Simulation summary

1. Au$_{2}$PtZn$_{4}$ (R$\bar{3}$m): DFT (r2SCAN) electron-phonon resistivity at 300 K 10.4 μΩ cm
2. La$_{2}$P$_{2}$PtRh (P$\bar{6}$m2): DFT (r2SCAN) electron-phonon resistivity at 300 K 34.3 μΩ cm
3. CaCuZn2 (R3m): DFT-PBEsol electron-phonon resistivity at 300 K 11.7 μΩ cm
4. NPTi$_{2}$ (R3m), on the lattice of Ti2NAs: DFT-PBEsol (remark: doubtful) electron-phonon resistivity at 300 K 25.2 μΩ cm
5. Rh$_{3}$Sc$_{2}$Ti (P4/mmm): DFT (r2SCAN) electron-phonon resistivity at 300 K 29.1 μΩ cm
6. Ti3V (Cmcm): DFT-PBEsol (remark: doubtful) electron-phonon resistivity at 300 K 138.2 μΩ cm
7. In$_{2}$Ir$_{2}$Sr (I4/mmm): DFT (r2SCAN) electron-phonon resistivity at 300 K 17.0 μΩ cm
8. orthorhombic B$_{2}$Ru, +0.5% biaxial strain in the (010) plane: DFT-PBEsol electron-phonon resistivity at 300 K 30.3 μΩ cm [measured: unstrained B2Ru (orthorhombic layered, puckered boron honeycomb, Pmmn): resistivity = 22.5 μΩ cm (315 K, electrical transport)]